Computed values

A sheet of TaSnS2Se2 was studied in LDA, where its cell parameter a equals 3.528 angstrom, its lattice constant b equals 6.522 angstrom, its average nearest-neighbor distance equals 2.497 angstrom, its distance between the outermost atomic planes equals 3.062 angstrom, its shortest S–X distance (X in the first shell) equals 2.415 angstrom and its longest center-to-vertex distance in the S coordination polyhedron equals 2.698 angstrom. Within rev-vdW-DF2, W2Se3Te [P3m1] (+1% biaxial strain in the (0001) plane) is found to have a cell parameter a of 3.393 angstrom, a lattice parameter c of 13.29 angstrom, a crystallographic density Dx of 9.181 g/cm³, an average nearest-neighbor distance of 2.588 angstrom, a shortest Te–X distance (X in the first shell) of 2.723 angstrom and a longest center-to-vertex distance in the Te coordination polyhedron of 2.723 angstrom. CsAgO [I4/mmm, no. 139] (under 2 GPa) was studied in PBEsol, where its cell parameter a equals 9.853 angstrom, its lattice parameter c equals 6.002 angstrom, its crystallographic density Dx equals 5.854 g/cm³, its average nearest-neighbor distance equals 2.305 angstrom, its shortest Cs–X distance (X in the first shell) equals 2.864 angstrom and its longest center-to-vertex distance in the Cs coordination polyhedron equals 3.002 angstrom. Experiment gives CsAgO (I4/mmm) at ambient pressure a = 10.243, c = 6.168 Å (diffraction). Experiment gives CsAgO (KAgO type, I-4) at ambient pressure a density of 5.26 g/cm³ (X-ray density). Within PBEsol, Hf2Nb2CrN5 [R3m] (-3% biaxial strain in the (0001) plane) is found to have a cell parameter a of 3.017 angstrom, a lattice parameter c of 38.38 angstrom, a crystallographic density Dx of 10.95 g/cm³, an average nearest-neighbor distance of 2.144 angstrom, a shortest Hf–X distance (X in the first shell) of 2.176 angstrom and a longest center-to-vertex distance in the Hf coordination polyhedron of 2.182 angstrom. Within PBE, Ga2SbAs [P3m1, no. 156] (+3% (0001) biaxial strain) is found to have a cell parameter a of 4.366 angstrom, a lattice parameter c of 20.46 angstrom, a crystallographic density Dx of 4.958 g/cm³, an average nearest-neighbor distance of 2.582 angstrom, a shortest Sb–X distance (X in the first shell) of 2.677 angstrom and a longest center-to-vertex distance in the Sb coordination polyhedron of 2.703 angstrom. Within PBE, CoSb2 [Pnnm] is found to have a cell parameter a of 5.612 angstrom, a lattice constant b of 6.417 angstrom, a lattice parameter c of 3.405 angstrom, a crystallographic density Dx of 8.191 g/cm³, an average nearest-neighbor distance of 2.553 angstrom and a minimum Co–neighbor distance d_min of 2.553 angstrom. In experiments on CoSb2 (P21/c), the density is 8.34 g/cm³ (300 K). Within PBEsol, Pt6CoNiSi8 [Cm, no. 8] (+3% (001) biaxial strain) is found to have a cell parameter a of 12.10 angstrom, a lattice constant b of 7.283 angstrom, a lattice parameter c of 5.299 angstrom, a crystallographic density Dx of 10.76 g/cm³, an average nearest-neighbor distance of 2.375 angstrom and a shortest Si–X distance (X in the first shell) of 2.332 angstrom. Within PBE, Pb2HfTiO6 [P4/mmm, no. 123] (under 8 GPa) is found to have a cell parameter a of 4.034 angstrom, a lattice parameter c of 7.973 angstrom, a crystallographic density Dx of 9.430 g/cm³, an average nearest-neighbor distance of 2.134 angstrom, a shortest O–X distance (X in the first shell) of 1.905 angstrom and a longest center-to-vertex distance in the O coordination polyhedron of 2.082 angstrom.